Computed values

crystal & symmetry & system & functional & result & experiment \\
\hline
AlInNSb & P3m1 & shear strain of +1.5% between the [11-20] and [1-100] directions & CHGNet 0.3.0 (machine-learned potential) & strain energy E_s 0.132 meV/atom; shear stress component 0.113 GPa & - \\
Pb2Li7 & Cmmm & uniaxial strain ∥ [100]: +1.5% & DFT-r2SCAN & average volume per atom 18.6 Å3/atom & unstrained Pb2Li7 (P-3m1): volume 18.66 Å³/atom (diffraction) \\
AlB3N3P & Pmm2 & - & PBE+D3(BJ) & average volume per atom 11.1 Å3/atom & - \\
AsPS3 & C2/m & - & PBE+D3(BJ) & mean distance between the sulfur site and the 3 closest atoms 2.411 angstrom & - \\
Sc3Y2N5 & C2/m & uniaxial strain ∥ [100]: +1.5% & PET-OMAD-S (machine-learned potential) & strain energy E_s 2.789 meV/atom; uniaxial stress σ (positive in tension) 4.816 GPa & - \\
Zr3Nb2Cr3N8 & Pm & on the lattice of Ti3Nb2Cr3N8 & DFT-r2SCAN & electronic density of states near the Fermi level (within about 0.4 eV) 0.268 states/eV per atom; spin polarization P close to the Fermi level -11.93 %; maximum spin magnetic moment on a single atom 2.052 μ_B & - \\
SnTiSe4 & P-3m1 & - & PBE+D3(BJ) & length of lattice vector a 3.680 angstrom; lattice constant c 11.82 angstrom; ρ 5.778 g/cm3; ⟨d_NN⟩ 2.636 angstrom; shortest center-to-vertex distance in the Sn coordination polyhedron 2.685 angstrom; maximum first-shell Sn–neighbour separation r_max 2.685 angstrom & - \\
TiAg2Cs2Te4 & P42/mcm & - & DFT-PBEsol & single-crystal elastic constant C33 30.05 GPa; single-crystal elastic constant C44 12.40 GPa; Hill-averaged Poisson ratio 0.277; longitudinal wave velocity of the polycrystalline aggregate 2.602 km s⁻¹; transverse sound velocity v_t of the polycrystalline aggregate 1.444 km s⁻¹; Debye temperature derived from elastic moduli 147.5 K & - \\